Computed values

Task: estimate the PW91 result for Sb substituting for Si in beta-Si3N4 (space group P63/m) (1 in 12) (remark: doubtful).
Answer: total magnetic moment per cell 0.498 Bohr magnetons and largest local spin magnetic moment μ_spin 0.107 Bohr magnetons

Task: estimate the SevenNet-0 (machine-learned potential) result for the neutral point defect v_Ti in TiW (space group No. 221) (W-rich environment, 32 atoms per supercell).
Answer: formation energy E_f 3.24 eV

Task: estimate the LAK result for a freestanding sheet of AlIn5Se6 (remark: doubtful).
Answer: ionization energy 6.18 eV

Q: What does DFT (LDA) give for the neutral point defect v_Pb (next to 3 Se and 3 Te) in Pb3SeTe2 (space group No. 164) (24-atom supercell, elemental reference states)?
A: The formation energy E_f is 1.85 eV.

Q: What does DFT-PBE give for the neutral point defect v_Be (site 2 of 2) in Be3ZnO4 (space group No. 38) (32-atom supercell, elemental reference states)?
A: The formation energy E_f is 7.61 eV.

Task: estimate the DFT (r2SCAN) result for Bi2O2Se (bismuth oxyselenide) (space group No. 139).
Answer: mean atomic volume 18.6 Å^3/atom
Experimentally, it has a volume of 18.49 Å³/atom (diffraction).

Q: What does DFT (r2SCAN) give for Ti3V2Si3 (space group No. 193)?
A: The a is 7.313 Å and the cell length c is 4.924 Å.

Q: What does HSE06@PBE give for the rutile magnesium fluoride (1 0 0) surface (space group No. 136) (4.6 Å thick film)?
A: The calculated VBM–CBM gap is 8.67 eV.
In the lab, bulk MgF2 (P42/mnm) shows a band gap of 12.2 eV.